formula & space group & system & measured & functional & remark & result \\
\hline
Fr2KScCl6 & Fm-3m & - & - & DFT (PBEsol) & - & optical transition energy (median) 9.252 eV; Hill-averaged Poisson ratio 0.303; longitudinal sound velocity vl (polycrystalline) 2.852 km s⁻¹; speed of sound (shear waves, polycrystal) 1.515 km s⁻¹; Debye temperature (elastic) 158.7 K \\
VAl4 & I4/m & - & - & DFT (PBEsol) & - & DOS near EF (about ±0.2 eV) 0.629 states/eV per atom \\
Li2AgAsSeS3 & Cm & - & - & hybrid DFT (HSE06) & - & distance from silver to the closest atom in its first coordination shell 2.592 Å; longest center-to-vertex distance in the Ag coordination polyhedron 2.690 Å \\
OsHBr2Cl4 & C2/m & -3% biaxial strain in the (100) plane & - & rev-vdW-DF2 & - & magnetic moment 0.4 μB/atom \\
Hf2ZrTiO8 & C2/m & - & - & evGW0@r2SCAN & - & calculated band gap 4.8 eV \\
MgGe2O5 & P-1 & - & - & evGW0@r2SCAN & - & calculated smallest valence-to-conduction band gap at the same k-point 5.611 eV \\
TiTaRu2Ga4 & P4mm & on the lattice of TiTaRu2Al4 & - & LAK & - & DOS near EF (about ±0.2 eV) 0.601 states/eV per atom \\
Co2Pt2Ni3 & Cmmm & - & - & DFT (r2SCAN) & - & cell parameter a 3.849 Å; b lattice parameter 17.21 Å; lattice constant c 2.609 Å; ρ 13.14 g/cm^3; mean distance to the closest neighbouring atom 2.418 Å \\
TiMoIr2Co4 & Cmmm & - & - & DFT (PBEsol) & - & mean atomic volume 12 Å^3/atom \\
C5H5ClISb & P2_1/m & - & - & rVV10 & without LO-TO splitting & ω_max(Γ) 3087 1/cm \\
α-tetrathiafulvalene (C6H4S4) & - & - & volume 14.38 Å³/atom (290 K, diffraction) & rVV10 & - & mean atomic volume 14 Å^3/atom \\
BaMn2NP & Cmcm & - & - & DFT (PBEsol) & not the ground state & mean atomic volume 15 Å^3/atom \\
C5H11NO2 & P21/c & - & volume 8.79 Å³/atom (100 K, diffraction) & r2SCAN+D3(BJ)-ATM & - & mean atomic volume 8 Å^3/atom \\
β-MoSi2 & P6_222 & -0.8% biaxial strain parallel to (10-10) & - & WC & doubtful: the gap is so narrow that the bands may be crossed or inverted & calculated band gap 0.0 eV \\
HfPdAuAl & F-43m & - & - & MACE-MPA-0 (machine-learned potential) & - & bulk modulus B0 145 GPa \\
Zr4CdC2As & P-6m2 & - & - & SevenNet-0 (machine-learned potential) & - & Hill shear modulus 46.60 GPa; Hill-averaged Young's modulus 124.9 GPa; elastic stiffness coefficient c11 188.5 GPa; elastic stiffness coefficient c12 95.54 GPa; elastic stiffness coefficient c13 102.0 GPa; elastic stiffness coefficient c33 193.6 GPa \\